Computed values

YZnCuSi2 [#119]
functional: DFT-PBEsol
intrinsic resistivity at 300 K: 23.7 μΩ cm

CaTlSbBr5Cl [#1]
functional: DFT (r2SCAN)
remark: doubtful
electron effective mass: 0.83 mₑ

SrZnS2O8 [#164]
functional: DFT-PBEsol
remark: without LO-TO splitting
highest Γ-point phonon frequency: 1173 1/cm

GaAl4BN6 [Cm]
functional: DFT-PBEsol
electron effective mass: 0.32 mₑ

PbZnSnS3 [#156], same cell size and shape as PbCdSnS3
functional: vdW-DF-cx
computed band gap: 0.45 eV

ordered AlP0.5As0.5 [#156]
functional: hybrid DFT (HSE06)
mass density: 3.058 g/cm^3
mean nearest-neighbor separation: 2.400 Å
cell length a: 3.937 Å
cell length c: 19.40 Å
average of the 4 shortest interatomic distances from the Al site: 2.416 Å

SrAu4ZnIn [#119]
functional: DFT (r2SCAN)
cell volume per atom: 20.2 Å³/atom

Cr2InB2 [#65]
functional: hybrid DFT (HSE06)
heat of formation: 0.28 eV/atom

Zn2SiO4 phase II, at 3 gigapascals
functional: hybrid DFT (HSE06)
computed Eg^dir: 4.907 eV
lab value: Zn2SiO4 (willemite, R-3) at ambient pressure: band gap = 5.4 eV

Ba2LaSbO6 [#12]
functional: HSE06+BSE
remark: doubtful
binding energy Eb of the lowest-energy direct exciton: 0.772 eV
n at 589 nm including e–h interaction: 2.027

LiAg3I4 [#121], +3% (001) biaxial strain, out-of-plane dimension fixed
functional: DFT (r2SCAN)
lowest optical phonon frequency at Γ (imaginary shown as negative): 29.23 1/cm
relative permittivity εr (electronic contribution, averaged over directions): 3.996
direction-averaged n(0): 1.999
optical birefringence (extraordinary minus ordinary): -0.017

Mn2FeNi9 [P-3m1]
functional: hybrid DFT (HSE06)
computed band gap: 0.00 eV

SbRh3 [#221]
functional: RPA@r2SCAN
heat of formation: -0.29 eV/atom

AlN [#160]
functional: MEAM (force field)
total energy per atom referenced to the wurtzite (B4) structure: 18.39 meV/atom

RuZn2Pd [#65]
functional: PET-MAD-S 1.6 (machine-learned potential)
highest Γ-point phonon frequency of the simulation cell: 230.3 1/cm

LaNbO4 [#36]
functional: hybrid DFT (HSE06)
computed Eg^dir: 4.775 eV
lab value: LaNbO4 (monoclinic fergusonite, C2/c): band gap = 4.35 eV (powder, UV-vis diffuse reflectance)

CsRbAuP [#11]
functional: DFT-PBEsol
heat of formation: -0.46 eV/atom

CrZrWN3 [#156]
functional: PET-OMat-S (machine-learned potential)
remark: without LO-TO splitting
highest Γ-point phonon frequency: 620 1/cm

HfAuAl [#187]
functional: DFT-PBEsol
B0: 146 GPa

ordered Ga0.25In0.75As [#164]
functional: hybrid DFT (HSE06)
computed band gap: 0.00 eV
lab value: Ga0.25In0.75As (alloy, F-43m): band gap = 0.57 eV (13 K, photoluminescence)

Zn5Cu4 [I4/mmm]
functional: MACE-MPA-0 (machine-learned potential)
B0: 101 GPa

orthorhombic NiGe, uniaxial [001] strain of -2%
functional: HSEsol
cell volume per atom: 12.7 Å³/atom
lab value: unstrained NiGe (Pnma): volume = 13.40 Å³/atom (diffraction)

YGaAl3N5 [#44]
functional: HSE06+BSE
binding energy Eb of the lowest-energy direct exciton: 0.353 eV
n at 589 nm including e–h interaction: 2.353

SrZrSO6 [#149]
functional: MACE-MPA-0 (machine-learned potential)
B0: 96 GPa